Simulation summary

[DFT-PBE] rock-salt GaN (space group Fm-3m): mean atomic volume = 9.9 Å^3/atom; vs experiment: GaN (P63mc): volume = 11.52 Å³/atom (diffraction)
[PBE0@PBE] ZnCd3S4 (space group Cm): calculated bandgap energy = 3.01 eV
[vdW-DF-cx] HfPd4Te5Se5 (space group P3m1, No. 156): E_f = -0.37 eV atom⁻¹
[DFT (LDA)] Ni2Cu5 (space group R-3m), -1.2% biaxial strain in the (0001) plane: N(E) within ~0.2 eV of E_F = 0.509 states/eV per atom, strain-induced change in total energy = 4.091 meV atom⁻¹, avg. in-plane stress (+ = tension) = -5.196 GPa
[optB88-vdW] TaWRu3Co3 (space group P4mm): N(E) within ~0.2 eV of E_F = 0.877 states/eV per atom
[GFN1-xTB (tight binding)] ordered W0.75Mo0.25S2 (space group Imm2, No. 44), under biaxial strain of +1% in the (010) plane: mean atomic volume = 17.4 Å^3/atom
[DFT-r2SCAN] Ti (space group Fm-3m, No. 225), uniaxial ε_[110] = +1.6%, ε_⊥ = 0: N(E) within ~0.2 eV of E_F = 1.537 states/eV per atom, mean carrier speed at the Fermi energy = 3.586 10⁵ m/s
[SevenNet-l3i5 (machine-learned potential)] CaRuO2S (space group P4/mmm, No. 123): E_f = -1.26 eV atom⁻¹
[DFT-PBE] Dy5NiPb3 (space group P63/mcm): mean atomic volume = 27.1 Å^3/atom
[DFT-PBE] Ba3MgP2O (space group P4/mmm): E_f = -1.23 eV atom⁻¹
[optB88-vdW] TaSSe (space group P-6m2, No. 187): mean atomic volume = 21.4 Å^3/atom
[PET-MAD-S 1.6 (machine-learned potential)] Ge3C (space group R3m, No. 160), at p = 4 GPa: mean atomic volume = 16.4 Å^3/atom
[DFT-PBE] SnNi2P2 (space group Cmcm, No. 63): magnetization M = 0.00 μ_B/atom
[DFT-PBE] GaBBi2 (space group P3m1, No. 156), under biaxial strain of +1.6% in the (0001) plane (remark: doubtful): strain-induced change in total energy = 3.852 meV atom⁻¹
[DFT-PBE] NbSiGeC (space group R3m, No. 160): mass density = 4.992 g/cm^3, mean NN distance = 2.067 Å, unit-cell parameter a = 3.499 Å, lattice constant c = 19.35 Å, ⟨d⟩ from the Nb site to its 3 NNs = 2.131 Å
[DFT-r2SCAN] ordered Sn0.5Ge0.4Si0.1 (space group Cm, No. 8): E_f = 0.07 eV atom⁻¹